DFT results

formula & symmetry & system & functional & remark & result & measured \\
\hline
HfCl$_3$ & P-31m & - & PBE+D3(BJ) & - & electronic density of states at the Fermi level N(E$_F$) 0.742 states/eV per atom & - \\
Mg6LaPt & Amm2 & at 1.5 GPa & PW91 & doubtful & electronic density of states at the Fermi level N(E$_F$) 0.649 states/eV per atom & - \\
delta′-Ti$_2$N & I4$_1$/amd & under biaxial strain of +3% in the (001) plane, other dimensions fixed & r2SCAN meta-GGA & - & electronic density of states at the Fermi level N(E$_F$) 0.470 states/eV per atom; strain-induced change in total energy 33.97 meV/atom; average in-plane normal stress (+ tensile, − compressive) 13.29 GPa & - \\
TiNbGeSi3 & C2 & -0.5% uniaxial strain along [100] & DFT (PBE) & - & electronic density of states at the Fermi level N(E$_F$) 0.261 states/eV per atom & - \\
LaGa$_2$ & P6/mmm & - & DFT (PBEsol) & - & electronic density of states at the Fermi level N(E$_F$) 0.529 states/eV per atom; Fermi velocity averaged over the Fermi surface 4.866 10⁵ m/s & - \\
Al & Fm-3m & - & revPBE & - & electronic density of states at the Fermi level N(E$_F$) 0.421 states/eV per atom; Fermi velocity averaged over the Fermi surface 14.32 10⁵ m/s; modulus of rigidity (Hill average) 27.43 GPa; modulus of elasticity (Hill average) 73.54 GPa; C11 108.2 GPa; C12 61.15 GPa & shear modulus = 25 GPa (approximate), Young's modulus = 69 GPa (bulk), C11 = 106.75 GPa (single crystal, 298 K), C12 = 60.41 GPa (single crystal, 300 K) \\
NbSSe & P63mc & - & PBE+D3(BJ) & - & electronic density of states at the Fermi level N(E$_F$) 0.992 states/eV per atom & - \\
TiMoS4 & P-6m2 & at 2 GPa & PBE+D3(BJ) & - & electronic density of states at the Fermi level N(E$_F$) 0.284 states/eV per atom & - \\
NbSiC$_2$ & P6$_3$mc & 12 GPa & r2SCAN meta-GGA & - & electronic density of states at the Fermi level N(E$_F$) 0.375 states/eV per atom & - \\
Cd$_4$S$_3$Se & R-3m & - & DFT (PBEsol) & - & electronic density of states at the Fermi level N(E$_F$) 0.082 states/eV per atom & - \\
ZrMoP & P-62m & biaxial ε$_∥$ = +1.6%, (0001) plane & optB88-vdW & - & electronic density of states at the Fermi level N(E$_F$) 0.418 states/eV per atom & - \\
LiAg$_3$ & P6$_3$/mmc & biaxial ε$_∥$ = +1%, (0001) plane & DFT (PBEsol) & - & electronic density of states at the Fermi level N(E$_F$) 0.316 states/eV per atom; strain-induced change in total energy 1.270 meV/atom; average in-plane normal stress (+ tensile, − compressive) 1.254 GPa & - \\
Ta & Fm-3m & - & DFT-LDA & - & electronic density of states at the Fermi level N(E$_F$) 1.193 states/eV per atom; Fermi velocity averaged over the Fermi surface 5.895 10⁵ m/s & - \\
Li2In3Sn2Pb & Pmmm & - & PW91 & - & electronic density of states at the Fermi level N(E$_F$) 0.454 states/eV per atom & - \\
PtAg$_2$Au$_3$ & P4mm & with the lattice vectors of PtAg$_2$Cu$_3$ & DFT-LDA & - & electronic density of states at the Fermi level N(E$_F$) 0.250 states/eV per atom & - \\
InGaSbAs & R3m & - & DFT (PBEsol) & - & electronic density of states at the Fermi level N(E$_F$) 0.105 states/eV per atom & - \\
Ga$_2$Se$_2$Te & - & 2D form & DFT (PBE) & - & electronic density of states at the Fermi level N(E$_F$) 0.274 states/eV per atom & - \\
NaVSe2 & R-3m & - & DFT (PBE) & - & electronic density of states at the Fermi level N(E$_F$) 1.559 states/eV per atom; Fermi velocity averaged over the Fermi surface 0.994 10⁵ m/s; spin polarization ratio near the Fermi energy 100 %; max. atomic spin moment m$_s$ 1.853 μB & - \\
PtNiSi2 & Pmc21 & - & DFT (PBE) & doubtful: the k-mesh, or the interpolation on it, may be too coarse & electronic density of states at the Fermi level N(E$_F$) 0.248 states/eV per atom & - \\
AgAl & Pmmn & biaxial ε$_∥$ = +1.2%, (010) plane & r2SCAN meta-GGA & - & electronic density of states at the Fermi level N(E$_F$) 0.226 states/eV per atom & - \\
MnWCoNi & Fmmm & - & optB86b-vdW & - & electronic density of states at the Fermi level N(E$_F$) 1.337 states/eV per atom & - \\
Zr$_3$S & R-3c & - & DFT-LDA & - & electronic density of states at the Fermi level N(E$_F$) 0.536 states/eV per atom & - \\
Ge2Ga2Te5 & P-3m1 & at 1 GPa & DFT-LDA & - & electronic density of states at the Fermi level N(E$_F$) 0.400 states/eV per atom & - \\
tetragonal AlTiSc$_{2}$O$_{6}$ & P4/mmm & - & r2SCAN meta-GGA & - & electronic density of states at the Fermi level N(E$_F$) 0.332 states/eV per atom & - \\